Computed values

[r2SCAN] Nb2Ru, (001)-oriented slab, about 10 Å thick: calculated E_g = 0.00 eV
[HISS] In2GaTeSe2 in Cm, 2D sheet, 2 layers: calculated E_g = 1.99 eV
[HSEsol] Mg2Ir3Sb, (10-10) film, about 8 Å thick (on the ordered crystal's own axes), with Cd for the outermost Mg: calculated E_g = 0.00 eV
[HISS+SOC] AgPSe in Pnma, (100)-oriented surface, 12.3 Å film (remark: doubtful): calculated E_g = 0.31 eV
[LDA] Co2GaGe in Fm-3m: calculated E_g = 0.00 eV
[vdW-DF2] SrCu2O3 in Pmmn: calculated E_g = 0.00 eV
[HSE06] HfZr5Ru4 in P4/mmm: calculated E_g = 0.00 eV
[HISS] lanthanum vanadate in I41/a: calculated E_g = 5.52 eV [observed: LaVO4 (monoclinic monazite, P21/c): band gap = 3.4 eV (powder, 300 K, diffuse reflectance)]